Computed values

At the hybrid DFT (HSE06) level, Al-site Si (Si_Al) (site 1 of 3) in orthorhombic FeAl6 (No. 63) (1 of 24 replaced) shows an average DOS within approximately ±0.4 eV of the Fermi level of 0.243 states/eV per atom. According to DFT (r2SCAN), ZnO (Pbca) has an average volume per atom of 12.4 Å^3/atom. In the lab, ZnO (P63mc) shows a volume of 11.90 Å³/atom (293 K, diffraction). According to DFT (LDA), a 2D slab of rhombohedral ordered Sn0.5Ge0.5Te (No. 160) (1 layer thick) (remark: doubtful: it includes the strain energy of another functional's geometry) has an E_f of 0.00 eV/atom. According to DFT (LDA), orthorhombic Ti2GeO6 (No. 21) has a highest Γ-point phonon frequency of the simulation cell of 1022 cm-1. At the MACE-MPA-0 (machine-learned potential) level, monoclinic Ca3Ag2Ge4 (No. 12) shows an average volume per atom of 22.8 Å^3/atom. At the hybrid DFT (HSE06) level, the (010) facet of monoclinic ordered Mg0.5Cd0.5S0.5Se0.5 (No. 6) (film thickness 18.7 Å) shows a mean nearest-neighbor separation of 2.486 Å, a height difference between the highest and lowest nuclei in the film of 17.08 Å and a minimum interatomic distance of 2.370 Å. At the r2SCAN+rVV10 level, Au-site Cd (Cd_Au) in trigonal Y3AuZn2 (No. 164) (1 of 6 replaced) shows an energy of substitution of 1.10 eV. At the hybrid DFT (HSE06) level, tetragonal ordered Mg0.25Cd0.25Hg0.5Se (No. 121) shows a theoretical largest energy gap near the Fermi level of 1.097 eV and a theoretical HOMO-LUMO gap of 1.097 eV.